Computed values

yttrium indium aluminum nitride YIn5AlN7 [R3m], +2% biaxial strain in the (0001) plane by r²SCAN => perpendicular strain ε_⊥ along the (0001) normal -0.993 %
vanadium aluminium carbide (V2AlC) [R-3m] by PBEsol+DMFT => largest lasting magnetic moment of any d shell in the paramagnetic regime 0.232 μ_B, largest instantaneous d-shell magnetic moment 1.804 μ_B, quasi-particle mass in units of the bare band mass 1.253
L12 FePd3 [Pm-3m], -2.4% uniaxial strain along [110] by HSE => volume 14.4 A^3/atom
Y3Ru2Al intermetallic [P4/mmm] by HSE => computed bandgap 0.00 eV
YPdAu4 intermetallic [F-43m] by GGA-PBEsol => D(E) averaged from about 0.2 eV below to about 0.2 eV above E_F 0.529 states/eV per atom
RePt2SSe5 [P3m1] by rVV10 => D(E) averaged from about 0.2 eV below to about 0.2 eV above E_F 0.413 states/eV per atom, spin polarisation in the vicinity of the Fermi level 61.60 %, G_Hill 26.95 GPa, E_VRH 68.78 GPa, elastic stiffness c11 139.2 GPa, elastic stiffness c12 54.66 GPa
AgCo3CuAl3 intermetallic [P4mm] by GGA-PBEsol => net magnetization 0.43 μB/atom
hafnium gallium boride Hf6Ga2B [P4/mmm] by r²SCAN => reflectance (589 nm) 50.07 %, RI at 589 nm 3.893, 589 nm extinction coefficient 2.692, RI at 193 nm 1.576, 193 nm extinction coefficient 2.421
red copper oxide (Cu2O) [Pn-3m], +6.75% shear strain between [110] and [001] by HSE => computed direct gap E_g,dir 1.885 eV, harmonic average of the effective mass of holes over crystal directions 0.522 m₀, ΔE vs. the undeformed cell 2.467 meV per atom, τ 0.927 GPa [expt.: unstrained Cu2O (Pn-3m): hole mass 0.56 m_e; unstrained Cu2O (cuprite, Pn-3m): band gap 2.06 eV]
Mn2Fe3Pt3 intermetallic [R3m], at 9 GPa by r²SCAN => volume 13.5 A^3/atom
lithium hafnium iridium silicide LiHfIrSi [F-43m] by HSE => computed direct gap E_g,dir 3.100 eV
rubidium manganese telluride RbMnTe2 [I-4m2] by GGA-PBEsol => density ρ 4.970 g/cm³, mean nearest-neighbour distance 2.873 Å, a-axis length 4.330 Å, average distance from the Te site to its 2 nearest neighbors 2.593 Å [expt.: a = 4.539, c = 15.055 Å (single crystal, single-crystal X-ray diffraction)]
Ni2Pd4Co3In3 intermetallic [P3m1] by GGA-PBEsol => D(E) averaged from about 0.4 eV below to about 0.4 eV above E_F 1.093 states/eV per atom, spin polarisation in the vicinity of the Fermi level -55.79 %, max. atomic spin moment m_s 1.758 μ_B
NbSn [I4/mmm] by PET-MAD-S 1.6 (machine-learned potential) => volume 22.7 A^3/atom
chromous sulfide (CrS) [P63/mmc], on the lattice of CrSe by GGA-PBEsol (remark: doubtful) => mean Fermi velocity ⟨v_F⟩ 3.138 10⁵ m/s
pseudocubic cadmium indium selenide by HSE => computed bandgap 1.80 eV [expt.: band gap 1.55 eV (photocurrent spectral response in a photoelectrochemical cell)]